Simulation summary

1. TiPdGe in P4/nmm: DFT (PBEsol) volume per atom 15.5 Å³ per atom [lab value: TiPdGe (P-62m): volume 15.52 Å³/atom (293 K, diffraction)]
2. monoclinic AgCu4Al5 in #12, +1.2% strain applied along the [010] axis: r2SCAN meta-GGA volume per atom 14.5 Å³ per atom
3. rhombohedral Cr2S3 in #148: CHGNet 0.3.0 (machine-learned potential) volume per atom 17.5 Å³ per atom
4. trigonal Pt2Al3 in #164, biaxial ε∥ = -1.6%, (0001) plane: MACE-MPA-0 (machine-learned potential) volume per atom 15.9 Å³ per atom
5. hexagonal ordered W0.5Mo0.5SeTe in #187, biaxial ε∥ = -1.2%, (0001) plane: rev-vdW-DF2 volume per atom 22.4 Å³ per atom
6. hexagonal CdAl2SnO6 in #187: r2SCAN meta-GGA volume per atom 12.3 Å³ per atom
7. monoclinic Ga5AlAs6 in #8, biaxial ε∥ = -1.5%, (001) plane: GFN1-xTB (tight binding) volume per atom 23.2 Å³ per atom
8. Y2BAlN4 in Pmm2: DFT-LDA volume per atom 11.9 Å³ per atom
9. Cs2Mg3N2Se in P6/mmm: DFT (PBE) volume per atom 33.4 Å³ per atom
10. orthorhombic CoPt2Ni in #65: DFT (PBEsol) (remark: not the ground state) volume per atom 12.8 Å³ per atom
11. VAlB4 in Pmmm: DFT (PBE) volume per atom 8.1 Å³ per atom
12. trigonal V2CuAl in #156: SevenNet-0 (machine-learned potential) volume per atom 13.9 Å³ per atom
13. hexagonal YAlO3: DFT-LDA volume per atom 11.4 Å³ per atom [lab value: volume 12.34 Å³/atom (diffraction)]
14. M'-YTaO4 in P2/c, -0.5% biaxial strain in the (100) plane: DFT (PBEsol) volume per atom 12.0 Å³ per atom [lab value: unstrained YTaO4 (P2/c): volume 12.21 Å³/atom (diffraction)]
15. rhombohedral InBiC3N6 in #161: r2SCAN meta-GGA volume per atom 15.8 Å³ per atom
16. rhombohedral MoTiC2 in #166: DFT (PBE) volume per atom 10.2 Å³ per atom
17. trigonal ordered GaTe0.5Se0.5 in #164, biaxial ε∥ = +2.4%, (0001) plane: PBEsol+D3(BJ) volume per atom 27.0 Å³ per atom
18. rhombohedral ordered Hg0.4Mg0.6S0.8Se0.2 in #160: DFT (PBEsol) volume per atom 24.4 Å³ per atom
19. rhombohedral Hf4WSi5 in #166, P = 9 GPa: r2SCAN meta-GGA volume per atom 17.2 Å³ per atom
20. trigonal ordered W0.5Mo0.5Al5 in #149, biaxial ε∥ = +1%, (10-10) plane: DFT (PBE) volume per atom 15.7 Å³ per atom
21. InBiSb2 in P-4m2: DFT (PBEsol) volume per atom 39.1 Å³ per atom
22. orthorhombic ZnFeNiO4 in #74, biaxial ε∥ = +1%, (100) plane: CHGNet 0.3.0 (machine-learned potential) volume per atom 10.8 Å³ per atom
23. hexagonal ordered CsZnCl1.5Br1.5 in #187: DFT (PBE) volume per atom 32.0 Å³ per atom
24. Ge3Si in Cm: DFT-LDA volume per atom 21.2 Å³ per atom